First-principles data

## Pb3SeO6 in P21/m
r2SCAN+rVV10 results
remark: doubtful: it includes the strain energy of another functional's geometry
E_form: -1.23 eV per atom

## ordered Hf0.5Ti0.5O2 in R-3m, P = 15 GPa
DFT (PBEsol) results
cell volume per atom: 9.4 Å³ per atom

## Sc2Sb2S3Te2Se, isolated sheet
DFT (PBEsol) results
mean distance to the closest neighbouring atom: 2.631 Å
distance between the outermost atomic planes: 7.173 Å
cell parameter a: 3.737 Å
lattice constant b: 14.02 Å
average distance from the Sc site to its 5 nearest neighbors: 2.635 Å

## GaIn2SbAs2 in P3m1, uniaxially strained by +1.6% along [0001]
DFT (PBEsol) results
DOS near EF (about ±0.2 eV): 0.092 states/eV per atom
E(ε) − E(0): 1.946 meV/atom
uniaxial tensile stress (negative in compression): 1.348 GPa

## CuCsCl2 in Cmcm
DFT (PBEsol) results
remark: doubtful
directionally averaged hole effective mass (harmonic mean): 2.301 mₑ

## β-V2N
DFT (PBEsol) results
cell volume per atom: 10.3 Å³ per atom

## NbVN2 in P3m1
MACE-MPA-0 (machine-learned potential) results
remark: doubtful: it relaxed to a cell whose proportions differ from the given one's by over 8%
bulk elastic modulus: 177 GPa

## high quartz (SiO2), (10-10) in-plane biaxial strain of -1%
MACE-MPA-0 (machine-learned potential) results
cell volume per atom: 13.8 Å³ per atom
measured: unstrained SiO2 (P6222): volume = 13.23 Å³/atom (diffraction)

## Al2LuLaO6 in I-42m, (001) in-plane biaxial strain of +1%
PBE+D4 results
electron effective mass: 0.67 mₑ

## InGa2Al3N6 in Cm, at 16 GPa
DFT-LDA results
cell volume per atom: 10.5 Å³ per atom

## PbTiN2 in P4/nmm
rSCAN results
theoretical VBM–CBM gap: 0.35 eV

## PbSnSeTe in R3m, at 2 GPa
DFT (PBE) results
remark: without LO-TO splitting
maximum zone-center phonon frequency (no LO-TO splitting): 127 cm-1

## BaCsI3 in Pnma, uniaxially strained by -2.25% along [001]
HSE06@PBE results
theoretical direct gap Eg,dir: 4.703 eV

## TaFeCa2O6 in I4/m
DFT (PBE) results
remark: not the ground state
net spin moment: 0.50 μB/atom

## NaCl-type HgSe
MS2 results
remark: doubtful: it includes the strain energy of another functional's geometry
E_form: -0.06 eV per atom
measured: HgSe (α, F-43m): formation enthalpy = -57.011 kJ/mol (298 K)

## TiZr2HfN4 in Pmm2, uniaxially strained by -0.75% along [100]
DFT (PBE) results
DOS near EF (about ±0.2 eV): 0.372 states/eV per atom
E(ε) − E(0): 0.692 meV/atom
uniaxial tensile stress (negative in compression): -2.592 GPa

## SiC in P3m1
DFT (PBEsol) results
theoretical VBM–CBM gap: 1.62 eV
measured: SiC (hexagonal, P63mc): band gap = 3.26 eV

## WGe2SiO8 in P3
DFT (PBE) results
cell volume per atom: 20.6 Å³ per atom

## Sn8AuCu in C222
DFT (PBEsol) results
E_form: -0.07 eV per atom

## Sn2GeSiO6 in R3
DFT (PBEsol) results
electron effective mass: 0.86 mₑ

## monoclinic ZrO2 in P21/c
HSE06@PBE results
theoretical direct gap Eg,dir: 5.748 eV
measured: smallest direct gap = 5.3 eV (monoclinic, electron energy loss spectroscopy)

## MgGeN2 in R-3m
r2SCAN meta-GGA results
⟨ε∞⟩: 5.781
zero-frequency electronic refractive index (directional average): 2.404
ne − no: -0.196

## TiCaO3 in P4mm, in the SrTiO3 lattice
r2SCAN+D3(BJ)-ATM results
remark: without LO-TO splitting
maximum zone-center phonon frequency (no LO-TO splitting): 636 cm-1

## W3MoS8 in Pmm2, -3.6% biaxial strain in the (010) plane, other dimensions held
PBE+D3(BJ) results
theoretical VBM–CBM gap: 0.81 eV
measured: Mo0.25W0.75S2 (alloy, P63/mmc): optical gap = 1.9 eV (1 layer, reflectance contrast at room temperature)